Calculated properties

At the PBE+D3(BJ) level, TaSe$_{2}$ (#194) shows an a of 3.423 Å, a unit-cell parameter c of 12.70 Å, a density of 8.734 g/cm3, a mean NN distance of 2.595 Å and a minimum nearest-neighbour distance for Ta of 2.595 Å. In experiments on it, a = 3.43, c = 12.71 Å (2H) and the density is 8.66 g/cm³ (2H).

According to PBE, PbCdS$_{2}$ (#160) (under 6 GPa pressure) has an a of 4.032 Å, a unit-cell parameter c of 46.03 Å, a density of 5.899 g/cm3, a mean NN distance of 2.577 Å, a shortest bond length from Pb to its first coordination sphere of 2.723 Å and a longest Pb bond length in the first coordination shell of 2.903 Å.

At the r2SCAN level, Si4GeCSn2 (Cm) (+1.5% biaxial strain in the (001) plane) shows an a of 14.69 Å, a lattice parameter b of 3.926 Å, a unit-cell parameter c of 6.696 Å, a density of 4.245 g/cm3, a mean NN distance of 2.219 Å and a shortest bond length from C to its first coordination sphere of 1.940 Å.

According to PBEsol, Ba3Ti2SnO9 (Pmm2) has an a of 4.021 Å, a lattice parameter b of 12.01 Å, a unit-cell parameter c of 4.086 Å, a density of 6.484 g/cm3 and a mean NN distance of 2.113 Å.

According to PBE+D3(BJ), SnSeS (#1) (ε$_{biax}$ = +0.5% in the (001) plane) has an a of 6.532 Å, a lattice parameter b of 6.533 Å, a unit-cell parameter c of 6.988 Å, a density of 5.253 g/cm3, a mean NN distance of 2.631 Å and a shortest bond length from Se to its first coordination sphere of 2.704 Å.

According to PBE, SrAg$_{4}$PbO$_{4}$ (#5) (ε$_{biax}$ = +3% in the (010) plane) has an a of 9.195 Å, a lattice parameter b of 8.572 Å, a unit-cell parameter c of 6.604 Å, a density of 6.791 g/cm3, a mean NN distance of 2.155 Å and a shortest bond length from Ag to its first coordination sphere of 2.096 Å.

At the r2SCAN level, HfNbTi$_{2}$O$_{8}$ (#47) (under 8 GPa pressure) shows an a of 3.026 Å, a lattice parameter b of 6.573 Å, a unit-cell parameter c of 6.601 Å, a density of 6.262 g/cm3, a mean NN distance of 1.969 Å and a shortest bond length from Hf to its first coordination sphere of 2.036 Å.

According to PBEsol, Pt$_{3}$Ni$_{5}$Si$_{4}$ (#156) has an a of 3.905 Å, a unit-cell parameter c of 11.16 Å, a density of 11.17 g/cm3 and a mean NN distance of 2.350 Å.

According to PBEsol, NiFe (#166) (ε$_{biax}$ = +1% in the (0001) plane) has an a of 2.502 Å, a unit-cell parameter c of 12.18 Å, a density of 8.641 g/cm3, a mean NN distance of 2.491 Å, a shortest bond length from Ni to its first coordination sphere of 2.491 Å and a longest Ni bond length in the first coordination shell of 2.502 Å. As measured, unstrained NiFe (tetrataenite, P4/mmm) has a density of 8.275 g/cm³ (calculated from cell).

According to PBE+U, Na$_{2}$VMn$_{2}$O$_{7}$ (#2) has an a of 6.763 Å, a lattice parameter b of 6.918 Å and a unit-cell parameter c of 7.779 Å.

At the PBE level, Ta$_{3}$Nb$_{4}$Ru$_{7}$ (#99) (ε$_{biax}$ = +1.5% in the (001) plane) shows an a of 3.106 Å, a unit-cell parameter c of 23.55 Å, a density of 11.86 g/cm3, a mean NN distance of 2.723 Å, a shortest bond length from Ru to its first coordination sphere of 2.663 Å and a longest Ru bond length in the first coordination shell of 3.193 Å.

At the PBEsol level, WMo (#65) (+0.5% [001] uniaxial strain) shows an a of 3.139 Å, a lattice parameter b of 4.433 Å, a unit-cell parameter c of 4.476 Å, a density of 14.92 g/cm3, a mean NN distance of 2.716 Å and a shortest bond length from W to its first coordination sphere of 2.716 Å.

At the PBEsol level, InAlGa2S6 (Cm) (uniaxially strained by -1.5% along [010]) shows an a of 15.83 Å, a lattice parameter b of 3.623 Å, a unit-cell parameter c of 7.060 Å, a density of 3.966 g/cm3, a mean NN distance of 2.313 Å and a shortest bond length from Al to its first coordination sphere of 2.364 Å.

At the PBE level, DyLaCr$_{10}$ (#71) shows an a of 5.568 Å, a lattice parameter b of 7.266 Å and a unit-cell parameter c of 9.656 Å.

According to PBE, Cd$_{4}$ZnTe$_{5}$ (#44) (ε$_{biax}$ = -4.5% in the (001) plane) has an a of 4.403 Å, a lattice parameter b of 22.06 Å, a unit-cell parameter c of 6.889 Å, a density of 5.722 g/cm3, a mean NN distance of 2.760 Å and a shortest bond length from Cd to its first coordination sphere of 2.821 Å.

At the PBEsol level, Zr$_{2}$PtNi (#38) shows an a of 4.136 Å, a lattice parameter b of 3.370 Å, a unit-cell parameter c of 10.08 Å, a density of 10.31 g/cm3, a mean NN distance of 2.696 Å and a shortest bond length from Ni to its first coordination sphere of 2.680 Å.

According to PBE, InGaAlN3 (P3m1) (at 3 GPa) has an a of 3.276 Å, a unit-cell parameter c of 16.14 Å, a density of 5.613 g/cm3, a mean NN distance of 1.954 Å, a shortest bond length from In to its first coordination sphere of 2.085 Å and a longest In bond length in the first coordination shell of 2.188 Å.

According to PBEsol, In$_{2}$PO$_{5}$ (#2) has an a of 5.256 Å, a lattice parameter b of 6.374 Å, a unit-cell parameter c of 6.829 Å, a density of 5.637 g/cm3, a mean NN distance of 1.772 Å and a shortest bond length from O to its first coordination sphere of 1.535 Å. Measurements on it find a = 5.22, b = 6.322, c = 6.789 Å (crystal structure determination, on the paper's own axes).

At the PBE level, YCr$_{9}$Si$_{2}$ (#141) shows an a of 10.07 Å and a unit-cell parameter c of 6.286 Å.

At the PBEsol level, InGaAl2O6 (R3) (biaxially strained by -2.4% in the (0001) plane) shows an a of 4.900 Å, a unit-cell parameter c of 13.57 Å, a density of 5.907 g/cm3, a mean NN distance of 1.886 Å, a shortest bond length from Al to its first coordination sphere of 1.850 Å and a longest Al bond length in the first coordination shell of 1.970 Å.

At the PBE+D3(BJ) level, HfSn$_{3}$Se$_{8}$ (#10) shows an a of 6.663 Å, a lattice parameter b of 3.801 Å, a unit-cell parameter c of 11.99 Å, a density of 6.376 g/cm3, a mean NN distance of 2.707 Å and a conventional unit-cell parameter β of 90.69 deg.

According to PBE, FeRhSi (#62) has an a of 5.003 Å, a lattice parameter b of 3.894 Å and a unit-cell parameter c of 7.736 Å.

According to PBE, GeSi$_{3}$ (#11) (under 1.5 GPa pressure) has an a of 6.397 Å, a lattice parameter b of 3.873 Å, a unit-cell parameter c of 6.705 Å, a density of 3.137 g/cm3, a mean NN distance of 2.366 Å and a shortest bond length from Ge to its first coordination sphere of 2.386 Å.

According to rev-vdW-DF2, SnGeSb$_{4}$Te$_{8}$ (#10) (+0.75% [100] uniaxial strain) has an a of 7.577 Å, a lattice parameter b of 4.319 Å, a unit-cell parameter c of 13.90 Å, a density of 6.302 g/cm3, a mean NN distance of 3.034 Å and a shortest bond length from Sb to its first coordination sphere of 3.018 Å.